Calculations on NbAg (space group P4/nmm) with RPA@r2SCAN yield a formation energy from the elements of 0.24 eV/atom.
Calculations on Ga₅N₂Sb₃ (space group R3m) with r2SCAN meta-GGA yield a formation energy from the elements of 0.13 eV/atom.
Calculations on double perovskite Ba₂MoNiO₆ with LMBJ (remark: not the ground state) yield a calculated energy gap of 2.41 eV.
With r2SCAN meta-GGA, we obtain for BaSrPt2Sn6 (space group Amm2) (remark: doubtful) an average DOS within approximately ±0.2 eV of the Fermi level of 0.393 states/eV per atom.
Calculations on SrPtCl₆ (space group R3̄m) with DD-PBE0 yield a calculated smallest valence-to-conduction band gap at the same k-point of 3.416 eV.
With r2SCAN meta-GGA, we obtain for Ce₂CuRuSi₂ (space group P4̄m2) (-0.75% biaxial strain parallel to (001)) a net magnetic moment μ of 0.45 μB/atom.
With DFT (PBEsol), we obtain for YRu2Hg3 (space group P6/mmm) a lowest optical phonon frequency at Γ (imaginary shown as negative) of -47.03 cm^-1.
With WC, we obtain for Ta₂GaC MAX phase (space group P6₃/mmc) an average DOS within approximately ±0.2 eV of the Fermi level of 0.388 states/eV per atom.
Calculations on ZnB₂O₄ (space group I4/m) with HSE06+BSE yield an E_b (lowest direct exciton) of 0.913 eV, an energy of the first bright exciton of 5.561 eV and a real part of the complex refractive index at 589 nm with excitonic effects of 1.763. Experimentally, ZnB2O4 (phase not stated) has a refractive index of 1.643 (at 589 nm, least principal value).
With PET-OMat-S (machine-learned potential), we obtain for Sc₃As₂S (space group P6₃/mmc) a single-crystal elastic constant C44 of 63.35 GPa, a ν (Hill average) of 0.247, a longitudinal sound speed in the polycrystalline material of 5.957 km s⁻¹, a transverse sound velocity v_t of the polycrystalline aggregate of 3.453 km s⁻¹ and an elastic Debye temperature θ_D of 420.6 K.
With DFT (PBEsol), we obtain for Li₃TaSe₄ (space group I4̄2m) a theoretical density of 4.370 g/cm³, an average nearest-neighbour interatomic distance of 2.459 angstrom, a cell parameter a of 5.884 angstrom, a c lattice constant of 11.36 angstrom and a mean Li-site bond distance (CN = 4) of 2.563 angstrom.
With SOGGA, we obtain for CrV₂WN₄ (space group P6̄m2) (uniaxial [0001] strain of +1.5%) an average DOS within approximately ±0.2 eV of the Fermi level of 0.536 states/eV per atom, a total energy per atom referenced to zero strain of 4.768 meV per atom and a σ (uniaxial, tension positive) of 11.96 GPa.
With r2SCAN+SOC, we obtain for Cu₂CdSnTe₄ (space group P1) (remark: doubtful: it includes the strain energy of another functional's geometry) a formation energy from the elements of -0.21 eV/atom.
Calculations on NaCl-type SnSb with r2SCAN meta-GGA yield a transverse sound velocity v_t of the polycrystalline aggregate of 2.097 km s⁻¹ and an elastic Debye temperature θ_D of 226.5 K. As measured, SnSb (rhombohedral, incommensurately modulated superlattice, R-3m) has a Debye temperature of 208 K (calorimetric, specific heat).
Calculations on Pb3Mg2S4Se (space group R3m) with SCAN yield a calculated energy gap of 0.52 eV.
With WC, we obtain for Sr₂Bi₂O₂Se₃ (space group C2/m) a calculated smallest valence-to-conduction band gap at the same k-point of 1.242 eV.
With DFT (PBEsol), we obtain for Pt₅NiAu₄ (space group P4/mmm) a formation energy from the elements of 0.04 eV/atom.
With DFT (PBEsol), we obtain for SrAu₃Ga₂ (space group P6/mmm) a formation energy from the elements of -0.48 eV/atom.
Calculations on Li₂MnTeO₆ (space group R3) (all spins aligned parallel) with PBEsol+U yield a highest spin magnetic moment among all atomic sites of 2.589 μ_B.
Calculations on HfIrCu (space group Cmcm) with DFT (PBEsol) yield a cell volume per atom of 15.8 Å³/atom.
With SevenNet-l3i5 (machine-learned potential), we obtain for Be₂CuAlTe₄ (space group I4̄2m) an incompressibility of 46 GPa.
Calculations on Mn3VRh4 (space group Im-3m) with DFT (PBEsol) yield a theoretical density of 9.720 g/cm³, an average nearest-neighbour interatomic distance of 2.591 angstrom, a cell parameter a of 5.985 angstrom and a mean Mn-site bond distance (CN = 12) of 2.725 angstrom.
With rVV10, we obtain for COTe (space group R3m) a cell volume per atom of 26.2 Å³/atom.
With r2SCAN meta-GGA, we obtain for GdCuSi (space group P6₃/mmc) (-3% biaxial strain parallel to (101̄0)) an average DOS within approximately ±0.2 eV of the Fermi level of 0.291 states/eV per atom, an electron spin polarization in an energy window around E_F of 57.91 % and a highest spin magnetic moment among all atomic sites of 6.823 μ_B.
With r2SCAN-L, we obtain for Cs2TaBr4I2 (space group I4/mmm) (remark: doubtful: it includes the strain energy of another functional's geometry) a formation energy from the elements of -1.48 eV/atom.
Calculations on B2 NiMn (space group Pm3̄m) (uniaxial [001] strain of -2%) with r2SCAN meta-GGA (remark: doubtful) yield a total energy per atom referenced to zero strain of 2.027 meV per atom.
Calculations on GaAl3As2P2 (space group Pm) with LAK (remark: doubtful) yield an electron effective mass of 0.38 mₑ.
Calculations on α-cristobalite SiO2 (space group P41212) with HSE06 hybrid DFT yield a calculated energy gap of 7.42 eV. Experimentally, SiO2 (phase not stated) has a band gap of 9.0 eV (300 K).
Calculations on RbLiSnF₆ (space group P312) with PET-MAD-S 1.6 (machine-learned potential) yield a cell volume per atom of 16.8 Å³/atom.
With MS-B86bl, we obtain for YSc₃O₆ (space group R3̄) an electron effective mass of 1.41 mₑ.
With r2SCAN meta-GGA, we obtain for Ti₃C₂Si (space group P6₃/mmc) a cell volume per atom of 12.0 Å³/atom. Experimentally, Ti3C2Si (P63/mmc) has a volume of 11.89 Å³/atom (diffraction).
Calculations on Sr₃Sc₂O₆ (space group I4/mmm) (shear strain of +6.75% between the [100] and [001] directions) with EV93 yield a m_h* (harmonic average over directions) of 1.369 mₑ.